Simulation summary

CNNbTi in P-6m2, hexagonal by hybrid DFT (HSE06) (remark: doubtful: it includes the strain energy of another functional's geometry) -> heat of formation -0.88 eV/atom
3R-MoSe2 in R3m, rhombohedral by optB86b-vdW -> calculated electronic band gap 0.84 eV [experiment: MoSe2 (R3m): optical gap = 1.54 eV (nanostructure, 1 layer, photoluminescence)]
Mg2WCu3 in P4/mmm, on the lattice of Mg2WRh3 by DFT-PBEsol -> ρλ along the c-axis 15.14 10⁻¹⁶ Ω m²
Nb4W in I4/m, tetragonal, -0.75% biaxial strain in the (001) plane by MACE-MPA-0 (machine-learned potential) -> V/N 17.7 Å³/atom
La3ZnCd in Cmcm by DFT-PBEsol -> polycrystalline longitudinal sound velocity 2.937 km/s, polycrystalline shear wave velocity 1.665 km/s, elastic Debye temperature θD 181.6 K
InSnY2 in Amm2, orthorhombic by hybrid DFT (HSE06) -> calculated electronic band gap 0.00 eV
Ag2GaSr in R-3m, rhombohedral, +1.6% uniaxial strain along [1-100], other dimensions held by DFT (r2SCAN) (remark: doubtful) -> energy relative to the unstrained structure 1.827 meV atom⁻¹
AlCTa2 in R3m, rhombohedral by DFT-PBEsol -> V/N 14.1 Å³/atom
β-PbO in Pbcm, -0.5% biaxial strain in the (100) plane by r2SCAN+rVV10 -> lattice parameter a 5.947 Å, unit-cell edge length b 5.481 Å, unit cell dimension c 4.683 Å, D_calc 9.713 g/cc, nearest-neighbor distance averaged over all atoms 2.227 Å, smallest first-neighbour distance of oxygen 2.227 Å [experiment: PbO (Pbcm): a = 5.891, b = 5.489, c = 4.775 Å (diffraction, on the paper's own axes); unstrained PbO (massicot (β), Pbcm): density = 9.641 g/cm³ (X-ray density)]
Ba2MnO6Te in Fm-3m, cubic, +1.5% biaxial strain in the (001) plane, other dimensions held by DFT-PBEsol (remark: not the ground state) -> maximum local spin moment 4.109 Bohr magnetons, mean biaxial stress (tension positive) 3.849 GPa [experiment: unstrained Ba2MnO6Te (Fm-3m): ordered moment = 4.34 μB (for Mn, 2.1 K, neutron powder diffraction)]
hcp Rb in P63/mmc by DFT (r2SCAN) (remark: doubtful) -> unit cell dimension c 8.389 Å
P5SbSn3Zn3 in Cm, monoclinic by DFT (r2SCAN) -> mean interatomic distance between phosphorus and its 4 nearest neighbouring atoms 2.488 Å, mean interatomic distance between antimony and its 4 nearest neighbouring atoms 2.627 Å
AsRuZn in P4/nmm, tetragonal by DFT-PBEsol -> near-Fermi-level density of states (DOS, window half-width ≈ 0.2 eV) 0.448 states/eV per atom, GH 61.65 GPa, aggregate Young's modulus Y (VRH) 161.8 GPa, C11 238.5 GPa, C12 96.97 GPa, C13 90.76 GPa
NNiSi2SrZn in F222, orthorhombic by vdW-DF3-opt1 -> V/N 15.4 Å³/atom
ordered In0.75Al0.25N in R3m, rhombohedral by GW (G₀W₀@r2SCAN) -> calculated electronic band gap 0.71 eV
Be5Zr in P6/mmm, hexagonal by DFT (r2SCAN) -> ρλ along the c-axis 19.59 10⁻¹⁶ Ω m²
ordered KNaSe0.5Te0.5 in P4mm, tetragonal by MGGAC -> me* 0.30 mₑ
Ta5Pt in C2/m by DFT-PBEsol -> elastic Debye temperature θD 278.8 K
AgAuInAlS2Se2 in C2 by OFR2 (remark: doubtful) -> directionally averaged hole effective mass (harmonic mean) 0.988 mₑ
Cd2S4Si in I-42m, tetragonal, +2% uniaxial strain along [100] by DFT-PBEsol -> V/N 24.1 Å³/atom
O2Zn in Pa-3, cubic by DFT (LDA) -> average electronic part of the relative permittivity 4.232, static refractive index n(0) averaged over directions 2.057, birefringence (ne − no) 0.000
HfTi4S4Se6 in P3m1, -1.2% uniaxial strain along [1-100] by rVV10 -> lowest Γ-point phonon frequency excluding acoustic modes (imaginary reported as negative) 14.50 cm⁻¹
AgBGeO4 in I-4, tetragonal by GW (G₀W₀@PBEsol) -> calculated electronic band gap 3.95 eV
CuMgTiZn in F-43m, cubic, at 15 GPa by hybrid DFT (HSE06) -> V/N 13.6 Å³/atom
HgCd2S2Se in Imm2 by DFT (LDA) -> bulk elastic modulus 65 GPa
MgTiZr2 in P4/mmm, tetragonal by EAM (force field) -> V/N 21.2 Å³/atom
CdO3Sr2 in P-3m1, trigonal, on the lattice of Ca2CdO3 by DFT (LDA) -> calculated electronic band gap 2.73 eV
TiNbMoSi6 in P2 by DFT-PBEsol -> heat of formation -0.64 eV/atom
CdZn4Se5 in R3m, -1.5% biaxial strain in the (0001) plane by DFT-PBEsol (remark: without LO-TO splitting) -> highest phonon wavenumber at q = 0 (without LO–TO splitting) 243 cm⁻¹
CaGeIn in P3m1, trigonal, on the lattice of BaInGe by hybrid DFT (HSE06) -> near-Fermi-level density of states (DOS, window half-width ≈ 0.2 eV) 0.443 states/eV per atom, average Fermi velocity 5.935 10⁵ m/s
AlCOSc in R-3m, rhombohedral by hybrid DFT (HSE06) -> calculated min. direct gap 2.448 eV
GaRuTi in Imma, orthorhombic by r2SCAN-L -> calculated electronic band gap 0.00 eV